First-principles data

| formula | space group | case | method | remark | result | experimental value |
|---|---|---|---|---|---|---|
| SnMoS4 | P-6m2, No. 187 | vanadium-on-Mo substitution, 1 in 4 | PBE+D3(BJ) | - | substitution energy -0.09 eV | - |
| AgIn2 | P-3m1 | (10-11) surface, 8.1 Å film | DFT-PBE | - | density of states within about 0.2 eV of the Fermi level 0.337 states/eV per atom | - |
| (110) TiSnSe4 surface | Imma, No. 74 | 5.2 Å film | DFT-PBEsol | - | electron affinity 5.15 eV | - |
| WMoSi4 | Cmmm | (010) surface, 3.9 Å film | AM05 | - | calculated band gap 0.00 eV | - |
| BaSbBr | Fdd2, No. 43 | - | PW91 | - | formation energy -1.15 eV per atom | - |
| TaAlB4 | Pmmm, No. 47 | - | DFT-PBEsol | - | density of states within about 0.4 eV of the Fermi level 0.199 states/eV per atom | - |
| cubic Laves phase HfZn2 | - | neutral Hf monovacancy (V(Hf)), 24-atom cell | DFT-PBE | - | mean outward shift of the defect site's first shell of neighbours -0.024 Å; largest shift of a host atom 0.186 Å | - |
| (100) ordered Ge0.5SiSn0.5C surface | Imm2, No. 44 | 9.3 Å film | DFT-PBEsol | - | mean distance to the nearest neighbour 2.009 Å; distance between the film's outermost nuclei 8.127 Å; shortest distance between two atoms 1.763 Å | - |
| PbGeS2 | - | sheet | DFT-r2SCAN | - | ionization potential 4.62 eV | - |
| Cd2SeTe | P3m1 | neutral Cd-on-Te antisite, under +1.5% of biaxial strain in the (0001) plane, 36-atom cell | DFT-PBE | doubtful | net spin moment of the cell 0.246 μB; largest spin moment on one atom 0.035 μB | - |
| Lu2Si2O7 | C2/m, No. 12 | - | DFT-PBEsol | - | lattice constant a 6.736 Å; lattice constant b 8.820 Å; lattice constant c 4.734 Å; density 6.256 g/cm³; mean distance to the nearest neighbour 1.736 Å; β of the conventional cell 102.1 ° | a = 6.762, b = 8.835, c = 4.711 Å (293 K, X-ray diffraction, on the paper's own axes), density 6.23 g/cm³ (thortveitite type, monoclinic) |
| SnSiO4 | C2 | - | revPBE | - | hole mass (harmonic mean over directions) 1.938 m_e | - |
| ordered Mg0.25Cd0.75O | Pm-3m, No. 221 | - | PBE+D3 | doubtful: the cell and its end members may not have kept one structure | energy of mixing from MgO and CdO in the Fm-3m structure 83.91 meV/atom | - |
| Pt2Mo-type VNi2 | Immm | (010) surface, 5.3 Å film | PW91 | - | work function 4.16 eV | - |
| 4Hb-TaSe2 | - | two-dimensional (2D) nanosheet, 1 layer | PBE+D3(BJ) | - | work function 4.62 eV | - |
| ordered Hf0.5Zr0.5VTe4 | P2/m, No. 10 | - | PET-OMat-S (machine-learned potential) | doubtful: it includes the strain energy of another functional's geometry | formation energy -0.54 eV per atom | - |